Calculated properties

Compound & Symmetry & System & measured & Functional & Result \\
\hline
Co4GaGe3 & R3 & - & - & OFR2 & ρ$_{calc}$ 9.09 g/cc; density of states at the Fermi level 0.69 per eV per atom \\
Sc4TlAl & P-6m2 & - & - & r2SCAN & ρ$_{calc}$ 5.12 g/cc; energy relative to competing phases 5 meV atom⁻¹; cohesive energy E$_{c}$ 4.00 eV atom⁻¹; density of states at the Fermi level 0.75 per eV per atom \\
BaCaTi$_{2}$O$_{6}$ & No. 38 & - & - & r2SCAN & ρ$_{calc}$ 4.81 g/cc; energy relative to competing phases 30 meV atom⁻¹; cohesive energy E$_{c}$ 6.44 eV atom⁻¹ \\
Zr$_{2}$NiP & No. 11 & (0 1 2) surface & - & r2SCAN & r2SCAN-calculated adsorption energy E$_{ads}$ for COOH -2.50 eV; r2SCAN-calculated adsorption energy E$_{ads}$ for HCOO -3.22 eV; r²SCAN relative adsorption energy ΔΔE_ads(COOH − HCOO) 0.715 eV \\
GdRu$_{4}$Sn$_{4}$Sb$_{2}$ & No. 121 & (1 1 2) surface & - & r2SCAN & surface formation energy 1.34 J/m2 \\
Hf$_{2}$SnC MAX phase & - & (10-10) surface & - & PBEsol & surface formation energy 1.82 J/m2 \\
HfMoN$_{2}$ & No. 166 & - & - & r2SCAN & V/N 10.9 Å³/atom \\
Li$_{3}$NbO$_{4}$ & No. 217 & (1 0 0) surface & - & r2SCAN & valence band maximum below the vacuum level 6.17 eV \\
Ba3(BO3)As & P63/mmc & - & - & r2SCAN & computed energy band gap 1.82 eV \\
CuIn$_{5}$Te$_{8}$ & No. 5 & - & CuIn5Te8 (alloy, I-42m): band gap 0.94 eV (UV-vis absorption) & r2SCAN & computed energy band gap 0.53 eV \\
ScNiZn & Cmcm & (011) surface, no spin & - & r2SCAN & surface formation energy 1.55 J/m2 \\
CaGa$_{2}$P$_{2}$ & No. 194 & - & - & the study of doping limits (r2SCAN, against HSE06's band edges) & n-type doping limit below the CBM 0.23 eV; p-type doping limit above the VBM -1.19 eV \\
Sc$_{10}$Ga$_{3}$Sb$_{3}$ & No. 25 & - & - & r2SCAN & E$_{form}$ -0.81 eV atom⁻¹ \\
Nb$_{5}$In$_{2}$ & No. 139 & - & - & r2SCAN & area-weighted mean surface energy from the Wulff construction 0.83 J/m2; largest {hkl} Wulff area fraction 66 %; particle flatness (Wulff model) 3.66; elongation of the Wulff shape 1; Wadell sphericity of the Wulff polyhedron 0.69; energy of formation for a particle 5 nanometres in size 0.211 eV atom⁻¹ \\
UAl$_{4}$ & No. 74 & - & - & r2SCAN & magnetic moment per atom 0.00 μ_B/atom \\
Hf$_{2}$Ti$_{3}$Ga$_{4}$ & No. 14 & (0 1 0) surface & - & r2SCAN & surface formation energy 2.06 J/m2 \\